Simulation summary

crystal; symmetry; case; measured; theory; remark; result
RhCu2Ag; P2/m; -; -; revTPSS; doubtful: it includes the strain energy of another functional's geometry; energy relative to the composition-weighted average of RhCu3 and RhAg3 in their Cmmm forms 80.57 meV per atom
ordered Hf0.25Zr0.75Se2; P-3m1; nanosheet, 2-layer slab; -; PBE+D3(BJ); -; energy of cleavage 0.51 J/m²
ordered Hf2.5Zr0.5SiO8; I-4m2; -; -; MACE-MPA-0+D3(BJ) (machine-learned potential); -; formation energy -3.55 eV/atom
HfGeTe4(110) surface; Cmc2_1; 11.5-Å-thick slab; -; DFT-PBEsol; -; surface energy σ 0.63 J/m²
Sn2Si2Ge3C; Cm; (010) surface, 7.8 Å film; -; DFT-PBE; -; electronic density of states near the Fermi level (within about 0.2 eV) 0.339 states/eV per atom
HfTiTa4Nb2C8; P-1; -; -; DFT-PBEsol; -; V/N 11.0 Å³ per atom
rutile GeO2; P4_2/mnm; -; band gap 4.68 eV (rutile, 10 K, optical absorption); hybrid DFT (HSE06); -; "calculated max. energy gap near EF 3.551 eV; calculated ε(lowest unoccupied) − ε(highest occupied) 3.551 eV"
C(111) surface; Fd-3m; 12.3 Å thick hydrogen-passivated film; -; PBE+D2; -; ionisation energy 3.51 eV
In2GaAs3(100) surface; I-4m2; 8.4-Å-thick slab; -; DFT-PBEsol; -; "nearest-neighbor distance averaged over all atoms 2.539 Å; geometric slab thickness excluding atomic radii 6.925 Å; shortest interatomic distance 2.435 Å"
HfTa2Si6(001) surface; C222; 19.9-Å-thick slab; -; DFT-PBE; doubtful: it includes the strain energy of another functional's geometry; surface energy σ 2.34 J/m²
CsCl-type CsI(110) surface; -; 12.7-Å-thick slab; CsI (Pm-3m): ionisation energy 6.4 eV (photoemission threshold); DFT-PBEsol; -; ionisation energy 4.97 eV
TiO(11-20) surface; P-6m2; 4.2-Å-thick slab; -; DFT-PBEsol; -; "nearest-neighbor distance averaged over all atoms 2.032 Å; geometric slab thickness excluding atomic radii 2.670 Å; shortest interatomic distance 1.997 Å"
LaP3O9; C222_1; N(O) defect (site 4 of 5), 1/18 substitution; -; AM05; -; total spin moment per cell 1 Bohr magnetons
KCoMnAs2; I-4m2; neutral V(Co) defect, 25-atom cell, chemical potentials of the pure elements; -; DFT-PBEsol; doubtful; ΔEf 1.45 eV
Zr4Co7Si6; Im-3m; Sn substituting for Si, 8.33% Sn; -; DFT-PBEsol; -; "unit-cell parameter a 7.706 Å; ⟨dNN⟩ (dopant site, 10-fold coordination) 2.712 Å; per-atom volume change ΔV/V0 1.944 %"
ThAl3; P6_3/mmc; -; a = 6.499, c = 4.626 Å (hexagonal, X-ray diffraction); DFT (r2SCAN); -; "unit-cell parameter a 6.541 Å; cell parameter along the c axis 4.578 Å"
InGaZnO4(11-20) surface; R3m; 8.3-Å-thick slab; -; MACE-MPA-0 (machine-learned potential); -; surface energy σ 1.01 J/m²
In2GaS4; P3m1; nanosheet, 1L; -; r²SCAN+D4; -; calculated band-gap energy 0.00 eV
ordered W0.75Mo0.25(010) surface; Cmmm; 8.9-Å-thick slab; -; DFT-PBE; -; workfunction 4.86 eV
ZrSe2; P-3m1; P substituting for Se, under +0.75% of biaxial strain in the (0001) plane, 1 in 18; -; DFT (LDA); doubtful: it includes the strain energy of another functional's geometry; substitution energy 1.72 eV
ordered Ga0.2Al0.8Sb; Imm2; Te(Sb) defect (next to 4 Al), 10% Te substitution; Ga0.2Al0.8Sb (alloy, F-43m): band gap 1.49 eV (300 K, cast ingot, p-type 8.6e17 to 2.8e18 cm-3, optical); LAK; -; "calculated max. energy gap near EF 1.272 eV; calculated ε(lowest unoccupied) − ε(highest occupied) 0.000 eV"
LaAgO2(11-20) surface; R-3m; 3.8-Å-thick slab; -; PBE+D3(BJ); doubtful: it includes the strain energy of another functional's geometry; surface energy σ 0.80 J/m²
SnPtSSe3; C2/m; nanosheet, 2-layer slab; -; rev-vdW-DF2; -; ionisation energy 5.66 eV
Cu2ClI; Pmc21; (010) surface, 7.0 Å film; -; DFT-PBE; -; EA 3.17 eV
GaAl2As3; P3m1; Si(Ga) defect (site 2 of 2), 1/8 substitution; -; DFT (LDA); doubtful: it includes the strain energy of another functional's geometry; substitution energy 1.21 eV
ScTaFeCo; P4mm; (110) surface, 8.7 Å film; -; DFT (r2SCAN); -; magnetic moment 0.33 Bohr magnetons per atom
RbZn4As3; P4/mmm; neutral As(Zn) defect, 32-atom cell, chemical potentials of the pure elements; -; PET-MAD-S 1.6 (machine-learned potential); -; ΔEf 1.97 eV
Mn2Au5; C2/m; (100) surface, 13.5 Å film; -; DFT (LDA); doubtful: it includes the strain energy of another functional's geometry; surface energy σ 1.98 J/m²
beta-Ge3N4(0001) surface; -; 4.6-Å-thick slab; -; HSE06@PBE; -; ionisation energy 6.91 eV
Hf2ZrSnSe8; P1; -; -; PW91; doubtful: it includes the strain energy of another functional's geometry; energy relative to the composition-weighted average of HfZrSe4 and HfSnSe4 in their Pc forms 9.610 meV per atom
BiSbSe3; -; neutral Se vacancy (next to 3 Bi and 3 Sb) in a sheet, 35-atom cell, from the pure elements; -; DFT (r2SCAN); -; ΔEf 1.64 eV
PtTe; R-3m; sheet, 2 layers; -; PBE+D3(BJ); -; workfunction 4.56 eV